| compound | space group | system | functional | remark | result | measured |
|---|---|---|---|---|---|---|
| As1 Na1 Sn1 | P3m1, No. 156 | - | WC | - | volume per atom 27.2 A^3/atom | - |
| Zn2Pb2AsP2Sb | C2 | - | DFT (r2SCAN) | - | volume per atom 26.7 A^3/atom | - |
| O1 Pb1 | P2_13, No. 198 | - | DFT (PBEsol) | - | volume per atom 19.0 A^3/atom | O1 Pb1 (P4/nmm): volume 19.83 Å³/atom (295 K, diffraction) |
| B3 N2 P1 | Imm2, No. 44 | +2.4% (100) biaxial strain | GFN1-xTB (tight binding) | without LO-TO splitting | maximum zone-center phonon frequency (no LO-TO splitting) 922 1/cm | - |
| Ne | Pm-3n, No. 223 | - | rVV10 | doubtful: two programs disagree under rVV10; without LO-TO splitting | maximum zone-center phonon frequency (no LO-TO splitting) 131 1/cm | - |
| F6 Pd1 Sn1 | R-3m, No. 166 | - | DFT (r2SCAN) | - | effective mass of electrons 0.59 m_e | - |
| Cu3 Sn1 Te4 | I-42m, No. 121 | - | DFT (LDA) | - | lowest optical phonon frequency at Γ (imaginary shown as negative) 57.93 1/cm | - |
| ScInGaN3 | P3m1 | -0.75% uniaxial strain along [0001] | TM | - | ΔE vs. the undeformed cell 0.260 meV/atom; axial stress under uniaxial loading (tensile positive) -2.481 GPa | - |